Computed values

When orthorhombic V$_3$O$_7$F (Cmmm) is calculated with PBE+U, the formation energy per atom is -2.2 eV per atom.
We ran HSEsol on orthorhombic TlCu$_2$Br$_3$ (Cmcm) and found that its theoretical minimum vertical band gap is 3.196 eV.
We ran PBE+D3 on alpha-lithium metaaluminate and found that its directionally averaged hole effective mass (harmonic mean) is 1.753 m₀.
When hexagonal indium monophosphide (P6$_3$/mmc) is calculated with PET-OMat-S (machine-learned potential), the bulk modulus B is 71 GPa. Experimentally, InP (F-43m) has a bulk modulus of 71 GPa (from measured elastic constants).
We ran PBE on monoclinic Fe$_6$Co$_2$PtNi$_3$ (Pm) (+2.4% biaxial strain in the (001) plane) and found that its average DOS within approximately ±0.4 eV of the Fermi level is 0.948 states/eV per atom, its spin polarization ratio near the Fermi energy is -49.76 %, its maximum spin magnetic moment on a single atom is 2.725 μ_B, its E$_{strain}$ is 6.296 meV/atom and its mean in-plane stress σ$_∥$ (positive = tensile) is 3.334 GPa.
When a two-dimensional crystal of ScSbSe$_2$Te (+2% biaxial strain in its plane) is calculated with RPBE, the theoretical minimum vertical band gap is 1.285 eV.
When trigonal Sn$_4$Ge$_9$C$_3$ (P3m1) is calculated with PBE, the theoretical band gap E$_g$ is 0.0 eV.
When orthorhombic Hf$_3$WO$_8$ (Pmmm) (+1% biaxial strain in the (001) plane) is calculated with CHGNet 0.3.0 (machine-learned potential), the cell volume per atom is 11 Å³ per atom.
When rhombohedral K$_4$MnPtF$_{12}$ (R$\bar{3}$m) is calculated with HSE06, the theoretical band gap E$_g$ is 4.2 eV.
We ran SevenNet-0 (machine-learned potential) on SnSi5Ge6 (Pmm2) (+0.75% uniaxial strain along [010]) and found that its E$_{strain}$ is 0.264 meV/atom and its uniaxial stress (+ tensile, − compressive) is 0.481 GPa.
When orthorhombic FePtNi$_2$ (Pmma) is calculated with PBEsol, the longest Fe bond length in the first coordination shell is 2.768 Å.
When trigonal potassium germanium fluoride (+1% uniaxial strain along [0001], other dimensions held) is calculated with r2SCAN, the E$_{strain}$ is -0.087 meV/atom and the uniaxial stress (+ tensile, − compressive) is 0.565 GPa.
When trigonal In$_4$Se$_3$S (P3m1) is calculated with optB86b-vdW, the CBM effective mass is 0.07 m₀.
We ran PBE on orthorhombic Sr$_2$HfTiO$_6$ (Pmm2) and found that its lowest optical phonon frequency at Γ (imaginary shown as negative) is -171.9 cm^-1.
We ran LDA on tetragonal Tl$_2$SbBi (P4/mmm) (-1% uniaxial strain along [001]) and found that its cell volume per atom is 29 Å³ per atom.
When rhombohedral Bi$_4$TeSe$_3$ (R$\bar{3}$m) is calculated with PBEsol, the cell volume per atom is 28 Å³ per atom.
We ran AM05 on Si3As4 (I-43d) (remark: doubtful) and found that its average DOS within approximately ±0.4 eV of the Fermi level is 0.295 states/eV per atom.
We ran optB88-vdW on rhombohedral In$_2$NAs (R3m) and found that its average DOS within approximately ±0.2 eV of the Fermi level is 0.201 states/eV per atom and its mean Fermi velocity ⟨v$_F$⟩ is 3.634 10⁵ m/s.
We ran MACE-MPA-0+D3(BJ) (machine-learned potential) on rhombohedral LaAlH$_6$ (R$\bar{3}$m) (-0.5% biaxial strain in the (0001) plane) and found that its E$_{strain}$ is 0.235 meV/atom and its mean in-plane stress σ$_∥$ (positive = tensile) is -0.810 GPa.
When tetragonal SrFeSnBi (I4/mmm) (on the lattice of SrFePbBi) is calculated with r2SCAN, the net spin moment is 0.0 μB per atom.
We ran rSCAN on tetragonal titanium monoaluminide (P4/nmm) and found that its cell volume per atom is 16 Å³ per atom.
We ran PBEsol on orthorhombic HfTiSi$_4$ (F222) and found that its average DOS within approximately ±0.2 eV of the Fermi level is 0.340 states/eV per atom.
When cubic titanium orthosilicate (F$\bar{4}$3m) is calculated with HSE06, the theoretical band gap E$_g$ is 5.9 eV.
We ran PBE+D3(BJ) on monoclinic W$_2$Nb$_2$Se$_7$Te (Pm) (+3% biaxial strain in the (001) plane) and found that its cell volume per atom is 22 Å³ per atom.
We ran HSE06 on a two-dimensional crystal of AlVTe$_4$ (+1.6% biaxial strain in its plane) and found that its theoretical band gap E$_g$ is 0.0 eV.
We ran LDA on CoNiGe2 (Pmc21) (+1% uniaxial strain along [010]) and found that its average DOS within approximately ±0.2 eV of the Fermi level is 0.342 states/eV per atom, its E$_{strain}$ is 0.640 meV/atom and its uniaxial stress (+ tensile, − compressive) is 1.544 GPa.
We ran LDA on AlPt3 (Pm-3m) (on the lattice of FePt3) and found that its lowest optical phonon frequency at Γ (imaginary shown as negative) is 110.4 cm^-1.
We ran PBE on tetragonal Zr$_5$SiN$_8$ (I$\bar{4}$) (remark: doubtful: it includes the strain energy of another functional's geometry) and found that its formation energy per atom is -1.3 eV per atom.
We ran AM05 on tetragonal AgCuCl$_2$ (P4/mmm) and found that its theoretical minimum vertical band gap is 1.421 eV.
When HfCrN2 (P-3m1) is calculated with SevenNet-l3i5 (machine-learned potential), the cell volume per atom is 11 Å³ per atom.
When α-tungsten monoboride (I4$_1$/amd) (-3% uniaxial strain along [110]) is calculated with r2SCAN (remark: doubtful: the average over energy may be far from the value at the Fermi level itself, and can even change the other way), the average DOS within approximately ±0.2 eV of the Fermi level is 0.286 states/eV per atom.
We ran rigid-ion Morse (force field) on orthorhombic MgCoO$_2$ (Pmc2$_1$) (-1.5% biaxial strain in the (001) plane) and found that its cell volume per atom is 12 Å³ per atom.